{"compound": "tetragonal CoPt₁₂Li₃", "space_group": "P4/mmm", "method": "MACE-MPA-0 (machine-learned potential)", "C44 [GPa]": 104.4, "polycrystalline Poisson's ratio ν (Hill average)": 0.313, "longitudinal wave speed cL in a polycrystal [km s⁻¹]": 4.120, "aggregate shear-wave velocity VS [km s⁻¹]": 2.149, "elastic-constant Debye temperature TD [K]": 293.6}
{"compound": "MnAl6", "space_group": "Cmcm", "system": "-1.6% uniaxial strain along [010]", "method": "r2SCAN", "mean density of states in a window of roughly ±0.4 eV centred on EF [states/eV per atom]": 0.298, "energy difference ΔE with respect to the unstrained lattice [meV atom⁻¹]": 2.300, "uniaxial tensile stress (negative in compression) [GPa]": -3.092}
{"compound": "Ta8Pt", "space_group": "I4/mmm", "method": "r²SCAN+D3(BJ)-ATM", "E_form [eV atom⁻¹]": -0.2}
{"compound": "tetragonal Hf₅MoCu₂", "space_group": "I4/mmm", "method": "r2SCAN", "mean density of states in a window of roughly ±0.2 eV centred on EF [states/eV per atom]": 0.984}
{"compound": "Mn2IrCo2PdGa2", "space_group": "P-4m2", "system": "at 8 GPa", "method": "r2SCAN", "atomic volume [Å³/atom]": 13}
{"compound": "rhombohedral KTiTe₂", "space_group": "R3m", "method": "r2SCAN", "density [g/cm³]": 4.666, "average nearest-neighbor distance ⟨dNN⟩ [Å]": 3.011, "unit-cell edge length a [Å]": 4.136, "unit-cell edge length c [Å]": 24.66, "mean bond length between the Ti site and its 6 nearest neighbours [Å]": 2.862}
{"compound": "tetragonal Zn₂InSb₂", "space_group": "I4/mmm", "method": "PET-MAD-S 1.6 (machine-learned potential)", "atomic volume [Å³/atom]": 25}
{"compound": "triclinic C₈H₉IN₂O₃", "space_group": "P1̄", "method": "HSE03+SOC", "calculated direct band gap [eV]": 4.033}
{"compound": "tetragonal TiAlV₂Pd₁₂", "space_group": "I4/mmm", "method": "PBEsol", "density [g/cm³]": 10.61, "average nearest-neighbor distance ⟨dNN⟩ [Å]": 2.673, "unit-cell edge length a [Å]": 5.432, "unit-cell edge length c [Å]": 15.42, "mean bond length between the Al site and its 12 nearest neighbours [Å]": 2.733}
{"compound": "trigonal BaIrSnO₆", "space_group": "P312", "method": "optB88-vdW", "mean density of states in a window of roughly ±0.2 eV centred on EF [states/eV per atom]": 0.578, "spin polarization ratio near the Fermi energy [%]": 32.53, "largest atomic spin magnetic moment [μ_B]": 1.014}
{"compound": "PtCd15", "space_group": "P-6m2", "method": "PET-OMAD-S (machine-learned potential)", "remark": "without LO-TO splitting", "ω_max(Γ) [1/cm]": 151}
{"compound": "rhombohedral Ga₂Al₅P₇", "space_group": "R3m", "method": "r2SCAN", "calculated direct band gap [eV]": 2.406}
{"compound": "tetragonal cesium uranate (Cs₂UO₄)", "space_group": "I4/mmm", "method": "HSE06", "calculated band-gap energy [eV]": 3.8}
{"compound": "VCu5", "space_group": "Cmmm", "method": "N12", "E_form [eV atom⁻¹]": 0.2}
{"compound": "orthorhombic MoInO₄", "space_group": "Cmmm", "method": "BEEF-vdW", "total magnetic moment per atom [μB/atom]": 0.2}
{"compound": "rhombohedral Sn₂GeSe₆", "space_group": "R3̄", "method": "r2SCAN", "mh* (harmonic average over directions) [m0]": 0.403}
{"compound": "tetragonal Zr₄TaN₄", "space_group": "I4/m", "method": "PET-OMAD-S (machine-learned potential)", "Hill-averaged shear modulus GH [GPa]": 109.8, "Young's modulus (Voigt–Reuss–Hill average) [GPa]": 282.7, "C11 [GPa]": 404.0, "C12 [GPa]": 165.1, "C13 [GPa]": 106.2, "C33 [GPa]": 429.2}
{"compound": "Mg2In3MnS8", "space_group": "R-3m", "method": "r2SCAN", "reflectance at 589 nm [%]": 16.70, "index of refraction at 589 nm": 2.350, "k (589 nm)": 0.249, "index of refraction at 193 nm": 2.322, "k (193 nm)": 1.835}
{"compound": "orthorhombic PbZn₃SSe₃", "space_group": "Pmm2", "system": "+1% axial strain in the [010] direction", "method": "PBEsol", "energy difference ΔE with respect to the unstrained lattice [meV atom⁻¹]": 0.130, "uniaxial tensile stress (negative in compression) [GPa]": 0.203}
{"compound": "orthorhombic ZrNbSiGe", "space_group": "Pmmm", "method": "MACE-MPA-0 (machine-learned potential)", "Hill-averaged shear modulus GH [GPa]": 55.67, "Young's modulus (Voigt–Reuss–Hill average) [GPa]": 147.3, "polycrystalline Poisson's ratio ν (Hill average)": 0.323, "longitudinal wave speed cL in a polycrystal [km s⁻¹]": 5.611, "aggregate shear-wave velocity VS [km s⁻¹]": 2.866, "elastic-constant Debye temperature TD [K]": 368.6}
{"compound": "monoclinic ordered In₀.₄Ga₀.₆As", "space_group": "Cm", "method": "PET-OMat-S (machine-learned potential)", "E_form [eV atom⁻¹]": -0.3}
{"compound": "LuInCl6", "space_group": "C2/c", "method": "vdW-DF-cx", "electron effective mass m* [m0]": 1.05}
{"compound": "trigonal Na₂BeGeSb₂", "space_group": "P3m1", "method": "PBEsol", "calculated direct band gap [eV]": 0.803}
{"compound": "trigonal CdAl₂SnO₆", "space_group": "P3̄m1", "system": "-1% (0001) biaxial strain", "method": "HSE06", "calculated direct band gap [eV]": 0.515}
{"compound": "C2H7N3S2", "space_group": "P-1", "method": "HSE06+D3(BJ)", "calculated band-gap energy [eV]": 2.6}
{"compound": "BaMn2Ge2", "space_group": "I4/mmm", "system": "-2% biaxial strain in the (001) plane", "method": "PBEsol", "mean density of states in a window of roughly ±0.2 eV centred on EF [states/eV per atom]": 0.606, "spin polarization ratio near the Fermi energy [%]": -42.85, "largest atomic spin magnetic moment [μ_B]": 2.291, "magnetocrystalline anisotropy energy (positive for an easy axis) [meV atom⁻¹]": 0.280, "magnetocrystalline anisotropy energy per unit volume (positive values favor an easy axis) [MJ/m³]": 2.245, "μ_orb of the most magnetic element [μ_B]": 0.028, "experimental value": "unstrained BaMn2Ge2 (I4/mmm): ordered moment 3.66 μB (for Mn, 2 K, neutron powder diffraction)"}
{"compound": "Pd2CoNiSb8", "space_group": "P-1", "system": "+1.5% biaxial strain in the (001) plane", "method": "SevenNet-0 (machine-learned potential)", "atomic volume [Å³/atom]": 22}
{"compound": "paraelectric lithium tantalate", "system": "+4.5% [0001]/[11̄00] shear strain", "method": "GW (G0W0@PBE)", "calculated direct band gap [eV]": 4.627, "experimental value": "unstrained LiTaO3 (R3c): smallest direct gap 4.9 eV (298 K)"}
{"compound": "monoclinic GaAl₂S₃", "space_group": "C2/m", "method": "r2SCAN", "remark": "doubtful: it includes the strain energy of another functional's geometry", "E_form [eV atom⁻¹]": -0.9}
{"compound": "monoclinic La₂CoSiGe", "space_group": "Cm", "system": "-2.4% axial strain in the [100] direction", "method": "PET-OMat-S (machine-learned potential)", "energy difference ΔE with respect to the unstrained lattice [meV atom⁻¹]": 3.403, "uniaxial tensile stress (negative in compression) [GPa]": -1.981}
{"compound": "trigonal RbNaPb₂P₂", "space_group": "P3m1", "method": "PBEsol", "E_form [eV atom⁻¹]": -0.2}
{"compound": "rhombohedral Nb₆V", "space_group": "R3̄", "method": "r2SCAN", "mean density of states in a window of roughly ±0.2 eV centred on EF [states/eV per atom]": 1.440}